{"compound": "V₃C", "space_group": "Pmmn", "method": "PET-OMAD-S (machine-learned potential)", "shear modulus (VRH average) [GPa]": 103.7, "Hill Young's modulus EH [GPa]": 265.9, "E − E(Cmcm) [meV/atom]": 55.76, "Poisson's ratio (Hill)": 0.283, "speed of sound (longitudinal, polycrystalline) [km/s]": 7.506, "polycrystalline shear wave velocity [km/s]": 4.131}
{"compound": "Zn₂CuPdBa₄", "space_group": "P-6m2", "method": "HSE03", "density of states within about 0.2 eV of the Fermi energy [states/eV per atom]": 0.950}
{"compound": "Al₃Ga₅TeSe₇", "space_group": "P3m1", "method": "r2SCAN+D3(BJ)", "effective mass of electrons [m0]": 0.52}
{"compound": "Ni₉Fe₂Ge", "space_group": "P4/mmm", "method": "DFT (r2SCAN)", "heat of formation [eV/atom]": -0.16}
{"compound": "NbYSe₄", "space_group": "C2/c", "method": "DFT-PBEsol", "heat of formation [eV/atom]": -1.11}
{"compound": "Zn₃HgCd₃S₇", "space_group": "R3m", "method": "DFT (LDA)", "harmonic mean of the directional hole effective masses [m0]": 0.366}
{"compound": "Ga₃Zn₃Cu₂", "space_group": "R32", "method": "PET-OMAD-S (machine-learned potential)", "remark": "without LO-TO splitting", "highest-frequency Γ mode without LO–TO splitting [cm^-1]": 294}
{"compound": "VRhCoPt", "space_group": "Pmmm", "method": "DFT (LDA)", "average volume per atom [Å³ per atom]": 12.5}
{"compound": "SnCd₃Pb₂S₆", "space_group": "P3m1", "method": "DFT (r2SCAN)", "D_calc [g/cc]": 6.396, "average nearest-neighbor distance [Å]": 2.828, "unit cell dimension a [Å]": 4.016, "c-axis lattice parameter [Å]": 19.76, "mean S-site bond distance (CN = 6) [Å]": 2.846}
{"compound": "PdPt₂IrSi₄", "space_group": "Pm", "system": "(010)-plane biaxial strain: +1%", "method": "DFT (r2SCAN)", "maximum first-shell Pt–neighbour separation r_max [Å]": 2.972, "lattice strain Δd/d0 of the (010) planes [%]": -1.196}
{"compound": "Cu₈Ag", "space_group": "P-31m", "system": "uniaxial strain ε = +1% along [1-100]", "method": "EAM (force field)", "average volume per atom [Å³ per atom]": 12.6}
{"compound": "SnCdCu₂Se₄", "space_group": "Pmm2", "method": "AM05", "remark": "doubtful: it includes the strain energy of another functional's geometry", "heat of formation [eV/atom]": -0.32}
{"compound": "InZnLi", "space_group": "C2/m", "method": "SOGGA", "density of states within about 0.2 eV of the Fermi energy [states/eV per atom]": 0.224}
{"compound": "AlKSTe", "space_group": "I2₁2₁2₁", "system": "same cell size and shape as AgAlSTe", "method": "M11", "calculated minimum vertical band gap [eV]": 7.622}
{"compound": "Sb₂STe₂", "space_group": "R-3m", "method": "GAM", "remark": "doubtful: it includes the strain energy of another functional's geometry", "heat of formation [eV/atom]": -0.03}
{"compound": "L12 Pd₃Y", "method": "SCAN", "density of states within about 0.2 eV of the Fermi energy [states/eV per atom]": 0.483, "mean Fermi velocity ⟨vF⟩ [10⁵ m/s]": 4.635}
{"compound": "La4ZnPdN4", "space_group": "Cmmm", "method": "r2SCAN-L", "calculated electronic band gap [eV]": 0.00}
{"compound": "Mg2Y3", "space_group": "P4/mmm", "system": "at 1.5 GPa", "method": "revTPSS", "calculated electronic band gap [eV]": 0.00}
{"compound": "Cd2Hg2SeTe3", "space_group": "R-3m", "method": "PET-MAD-S 1.6 (machine-learned potential)", "heat of formation [eV/atom]": -0.24}
{"compound": "UVC2", "space_group": "Pnma", "system": "+0.75% uniaxial strain along [001]", "method": "DFT (r2SCAN)", "density of states within about 0.4 eV of the Fermi energy [states/eV per atom]": 0.930, "elastic strain energy [meV/atom]": 0.652, "stress along the uniaxial loading direction (positive for tension) [GPa]": 2.579}
{"compound": "NiMgAs", "space_group": "F-43m", "method": "DFT-PBEsol", "average volume per atom [Å³ per atom]": 15.6}
{"compound": "FeCaTeO₆", "space_group": "P312", "system": "uud state", "method": "PBEsol+SOC", "net magnetization [μ_B/atom]": 0.07}
{"compound": "C4H24Cl2N8NiO8S4", "space_group": "P-1", "method": "DFT (LDA)", "largest atomic spin magnetic moment [μ_B]": 1.464}
{"compound": "Al₂Cd₂MgCa", "space_group": "P-3m1", "method": "DFT (r2SCAN)", "average volume per atom [Å³ per atom]": 22.4}
{"compound": "InNi₃", "space_group": "P6₃/mmc", "system": "P = 4 GPa", "observed": "InNi3 (P63/mmc) at ambient pressure: band gap = 0 eV (a metal, no gap)", "method": "HSE12s", "calculated electronic band gap [eV]": 0.00}
{"compound": "Ag3Te6BrCl2", "space_group": "P1", "system": "at 1.5 GPa", "method": "HSE03", "remark": "doubtful: the average over energy may be far from the value at the Fermi level itself, and can even change the other way", "density of states within about 0.4 eV of the Fermi energy [states/eV per atom]": 0.202}
{"compound": "Au₂Cs₄AsP", "space_group": "Amm2", "system": "uniaxial strain ε = -0.8% along [100]", "method": "hybrid DFT (HSE06)", "average volume per atom [Å³ per atom]": 36.6}
{"compound": "AlAgMgSe₃", "space_group": "Cm", "system": "uniaxial strain ε = -1% along [010]", "method": "DFT-PBEsol", "effective mass of electrons [m0]": 0.14}
{"compound": "CuK₅Sb₂", "space_group": "R-3m", "method": "hybrid DFT (HSE06)", "D_calc [g/cc]": 2.873, "average nearest-neighbor distance [Å]": 3.178, "unit cell dimension a [Å]": 5.963, "c-axis lattice parameter [Å]": 28.30, "average distance from the Sb site to its first coordination shell [Å]": 2.500}
{"compound": "ZnIr₃La₄", "space_group": "Pmm2", "method": "SG4", "density of states within about 0.2 eV of the Fermi energy [states/eV per atom]": 0.647}
{"compound": "Sc2Y2GaSb5", "space_group": "R-3m", "method": "DFT (r2SCAN)", "density of states within about 0.2 eV of the Fermi energy [states/eV per atom]": 0.453}
{"compound": "LuBa₂O₃F", "space_group": "P4/nmm", "method": "hybrid DFT (HSE06)", "calculated minimum vertical band gap [eV]": 4.900}